Calculated properties

Compound	Symmetry	Case	Theory	Result	measured
SnMo$_{3}$SiN$_{5}$	No. 147	-	r2SCAN+rVV10	density 6.44 g/cm³; energy above competing phases 40 meV/atom; states at Fermi level 0.10 per eV per atom	-
Y$_{2}$FeS$_{5}$	No. 4	-	r2SCAN+rVV10	density 4.34 g/cm³; energy above competing phases 58 meV/atom; cohesive energy 5.30 eV/atom; states at Fermi level 0.09 per eV per atom	-
La2Si2O7	C2/c	-	hybrid DFT (HSE06)	volume 13 Å³/atom	La2Si2O7 (P-1): volume = 13.17 Å³/atom (diffraction)
Sr$_{12}$Pb$_{4}$Po$_{3}$Te$_{13}$	No. 160	spin-restricted	r2SCAN+rVV10	volume 37 Å³/atom	-
MnRhO4	I41md	-	hybrid DFT (HSE06)	calculated band gap 1.4 eV	-
Ba2BeN2	C2/m	-	hybrid DFT (HSE06)	calculated band gap 1.7 eV	-
SrCoN	No. 63	-	hybrid DFT (HSE06)	calculated least direct gap 0.94 eV	-
MgMoO$_{3}$	No. 62	-	r2SCAN+U	largest atomic moment 1.13 μB; magnetisation 0.00 T; lead of parallel spins over the best other order -10 meV per magnetic atom	-
Ag3RuCl6	R-3m	-	r2SCAN+rVV10	largest atomic moment 0.71 μB; magnetisation 0.00 T; lead of parallel spins over the best other order -1 meV per magnetic atom	-
beta-Ga$_{2}$O$_{3}$	-	-	DFT (r2SCAN)	density 5.93 g/cm³; energy above competing phases -335 meV/atom; cohesive energy 4.93 eV/atom	density = 5.88 g/cm³ (beta), cohesive energy = 4.9031 eV per atom (β, monoclinic, 0 K)
RbK2LiGe3Si	#31	-	DFT (r2SCAN)	volume 31 Å³/atom	-
HfNi$_{2}$N	No. 14	-	DFT (r2SCAN)	density 11.38 g/cm³; energy above competing phases 54 meV/atom; cohesive energy 6.03 eV/atom; states at Fermi level 0.71 per eV per atom	-
LiMnO$_{2}$	No. 122	-	hybrid DFT (HSE06)	calculated least direct gap 2.54 eV; density 3.87 g/cm³; energy above competing phases 210 meV/atom	LiMnO2 (orthorhombic, Pmmn): density = 4.2 g/cm³
Mg$_{2}$SeBr$_{2}$	No. 166	-	hybrid DFT (HSE06)	calculated band gap 4.0 eV	-
YAl3Se6	P2/m	-	r2SCAN+rVV10	density 3.95 g/cm³; energy above competing phases 59 meV/atom; cohesive energy 4.42 eV/atom	-
ZnIn$_{2}$GeN$_{4}$	No. 31	-	DFT (r2SCAN)	volume 13 Å³/atom	-